In experiments on GaAlO3 (alloy, R-3c), the band gap is 6.45 eV (film, XPS energy-loss onset). We ran GGA-PBEsol on GaAlO₃ [P6₃/mmc, No. 194] and found that its calculated electronic band gap is 2.5 eV.
When SnSSe (alloy, P-3m1) is measured, the band gap is 1.59 eV (nanostructure, diffuse reflectance). We ran PBE+D3(BJ) on a 2D sheet of SnSSe [Cm, No. 8] (layer count 1) and found that its calculated electronic band gap is 0.9 eV.
When Ni₃Fe₂Mn [Pmmm, No. 47] is calculated with r²SCAN, the calculated electronic band gap is 0.0 eV.
When NbNaO3 (orthorhombic perovskite, Pbcm) is measured, the band gap is 3.45 eV. We ran DFT-LDA on N-phase NbNaO₃ and found that its calculated electronic band gap is 2.8 eV.
When the (110) facet of AlSc₂N₃ [I4/mmm, No. 139] (d_slab = 8.8 Å) is calculated with r2SCANh, the calculated electronic band gap is 1.9 eV.
When the (101) facet of Hf₂Si [I4/mcm, No. 140] (d_slab = 10.0 Å) is calculated with SCAN, the calculated electronic band gap is 0.0 eV.
When a 2D sheet of Ga₂SeS [P3m1, No. 156] (2-layer) is calculated with DFT-LDA, the calculated electronic band gap is 1.4 eV.
We ran LDA (VWN) on a 2D sheet of 2H-TaS₂ [P6₃/mmc, No. 194] (2-layer) and found that its calculated electronic band gap is 0.0 eV.